First-principles data

Task: estimate the DFT-HSE06 result for the ZrCo$_4$P$_2$ (0 0 1) surface in P4$_2$/mnm (7.0 Å thick layer).
Answer: magnetic moment per atom 0.9 Bohr magnetons per atom

Task: estimate the WC result for $\mathrm{Sb_{Bi}}$ in Sr$_4$PBiO in I4mm (on 1 of 5 sublattice sites) (remark: doubtful: it includes the strain energy of another functional's geometry).
Answer: ΔE$_{sub}$ -0.3 eV

Task: estimate the OFR2 result for SrAsP$_2$ in P-1.
Answer: heat of formation -0.7 eV atom⁻¹

Q: What does DFT-HSE06 give for Sn$_2$TeSeO$_{10}$ in C2?
A: The average nearest-neighbor distance around Se (CN = 4) is 1.645 Å.

Q: What does HISS give for Ba$_4$N$_2$HBr in R-3m?
A: The theoretical band gap is 2.3 eV.

Task: estimate the DFT-PBEsol result for the Y$_3$Al (1 1 1) surface in Pm-3m (5.4 Å thick layer) (remark: doubtful).
Answer: DOS within ~0.2 eV of E$_F$ 1.836 states/eV per atom

Q: What does DFT-PBEsol give for Zr5Sn3P in P63/mcm?
A: The DOS within ~0.4 eV of E$_F$ is 0.510 states/eV per atom.

Q: What does DFT-HSE06 give for Pt$_{13}$Ag$_3$ in Amm2?
A: The DOS within ~0.4 eV of E$_F$ is 0.840 states/eV per atom.

Task: estimate the GFN1-xTB (tight binding) result for $\mathrm{P_{C}}$ (next to 4 Si) in ordered Ge$_{1.5}$Si$_{5.5}$C in P1 (on 1 of 4 sublattice sites).
Answer: DOS within ~0.4 eV of E$_F$ 0.178 states/eV per atom

Q: What does PBEsol+DMFT give for W2V2S5Te3 in Pm?
A: The long-time d-shell moment in the paramagnet (maximum over sites) is 0.451 μ_B, the largest equal-time local magnetic moment of any d shell is 1.885 μ_B and the quasiparticle mass renormalization is 1.254.

Q: What does WC give for the Ti$_3$Ge (0 1 0) surface in Cmcm (9.1 Å thick layer)?
A: The WF is 4.5 eV.

Experimentally, AgNiO2 (R-3m) has a volume of 11.45 Å³/atom (diffraction).
Task: estimate the DFT-r2SCAN result for silver nickel oxide in C2/c.
Answer: mean atomic volume 11 Å³/atom

Task: estimate the DFT (LDA) result for BaSr$_2$CaSb$_2$O in I4mm.
Answer: second-order elastic constant C$_{33}$ 56.67 GPa, second-order elastic constant C$_{44}$ 19.53 GPa, maximum zone-centre vibrational frequency of the computational cell 314.5 1/cm, mixing energy relative to BaSr$_3$Sb$_2$O and BaCa$_3$Sb$_2$O in the I4mm structure 48.00 meV per atom, ν$_{VRH}$ 0.254 and longitudinal acoustic velocity (polycrystalline average) 3.900 km s⁻¹

Task: estimate the DFT-HSE06 result for the SrBiO$_3$ (11-20) surface in R-3 (6.1 Å thick layer).
Answer: surface energy γ 0.6 J/m^2

Q: What does r2SCAN+rVV10 give for $\mathrm{Cd_{In}}$ in indium gallium zinc oxide in R3m (on 1 of 4 sublattice sites)?
A: The ΔE$_{sub}$ is 3.2 eV.

Task: estimate the DFT-r2SCAN result for $\mathrm{C_{O}}$ (next to 4 Y) in Y$_2$Mo$_2$O$_7$ in I4$_1$/amd (on 1 of 28 sublattice sites) (remark: doubtful: it includes the strain energy of another functional's geometry).
Answer: ΔE$_{sub}$ 8.9 eV